Calculated properties

According to DFT (PBEsol), BaMgAg2P2O8 (P-3) has an electron effective mass of 0.42 m_0.
At the rVV10 level, C2N2Se3 (Pnma) (at 3 GPa) shows an electron effective mass of 0.60 m_0.
At the WC level, Ba6SSe3Te2 (C2/m) (remark: doubtful) shows an electron effective mass of 0.36 m_0.
According to PBEsol+D3(BJ), CF4 (carbon tetrafluoride) (C2/c) has an electron effective mass of 0.68 m_0.
At the TPSS level, LaLuAl2O6 (P4/mmm) (at 3 GPa) shows an electron effective mass of 0.48 m_0.
According to DFT (PBEsol), BeTe (beryllium telluride) (F-43m) (+0.8% biaxial strain parallel to (111)) has an electron effective mass of 0.35 m_0.
At the DFT (r2SCAN) level, zincblende cadmium selenide (F-43m) shows an electron effective mass of 0.09 m_0. Experiment gives CdSe (F-43m) an electron mass of 0.119 m_e (film, doped, 10.5 nm, 4.2 K, cyclotron resonance).
At the rVV10 level, CCl3F3Ge (C2/m) (remark: doubtful) shows an electron effective mass of 2.02 m_0.
At the rVV10 level, Cd2Pb4Se5Te (P-3m1) shows an electron effective mass of 0.15 m_0.
At the MS1 level, polar orthorhombic zirconia (+3% biaxial strain parallel to (010)) shows an electron effective mass of 1.35 m_0.
At the hybrid DFT (HSE06) level, CsNa2PSe4 (I-42m) shows an electron effective mass of 0.74 m_0.
According to HLE17, Cd4S2SeTe (P-4m2) has an electron effective mass of 0.16 m_0.
According to MS-B86bl, wurtzite-derived zinc silicon nitride (sheared by +3% between the [001] and [100] axes) has an electron effective mass of 0.33 m_0.
At the WC+SOC level, Mg4SSe3 (Pmm2) shows an electron effective mass of 0.20 m_0.
According to DFT (r2SCAN), CuS4Sn2Y (P2/m) has an electron effective mass of 0.58 m_0.
According to SCAN+rVV10, Cs3RbS2 (P-4m2) has an electron effective mass of 0.36 m_0.
According to WC, CsCu2P (I41/amd) (under 0.5 GPa) has an electron effective mass of 0.37 m_0.
According to hybrid DFT (HSE06), vacancy-ordered double perovskite Br6Rb2Se (under 8 GPa) has an electron effective mass of 0.23 m_0.
At the DFT (r2SCAN) level, F10HfIn2Zr (Cm) (remark: doubtful) shows an electron effective mass of 3.05 m_0.
According to DFT (PBEsol), MgO6Sc2Sn (R3) has an electron effective mass of 0.54 m_0.
At the hybrid DFT (HSE06) level, moissanite-6H (silicon carbide) shows an electron effective mass of 0.55 m_0. When SiC (P63mc) is measured, the electron mass is 0.61 m_e (6H).
According to DFT (r2SCAN), K4InBrCl4 (Cm) (+2.4% biaxial strain in the (001) plane) (remark: doubtful) has an electron effective mass of 0.70 m_0.
At the PBEsol+D3 level, HgMg5Se4Te2 (P3m1) shows an electron effective mass of 0.13 m_0.
According to DFT-LDA, Ga2SSe3Tl2 (Fmm2) has an electron effective mass of 0.31 m_0.
At the DFT (r2SCAN) level, Al3AsN2 (Cmc21) ((001)-plane biaxial strain: +2.25%, cell clamped out of plane) shows an electron effective mass of 0.34 m_0.
At the r2SCAN+D3(BJ) level, C4Se6 (P21/c) (remark: doubtful) shows an electron effective mass of 1.39 m_0.
According to mBJ, Se3Sn2Sr (Immm) has an electron effective mass of 0.20 m_0.
According to HISS, C7H5N (benzonitrile) (Pc) has an electron effective mass of 2.01 m_0.
According to DFT (PBEsol), GeO8SiSr4 (Cmmm) has an electron effective mass of 0.43 m_0.
According to rVV10, fcc xenon has an electron effective mass of 0.35 m_0.
According to r2SCAN+D3(BJ), Cl4KSb (C2/m) (remark: doubtful) has an electron effective mass of 0.79 m_0.
At the HSE06+D3 level, BiSbSe4 (P-1) shows an electron effective mass of 0.21 m_0.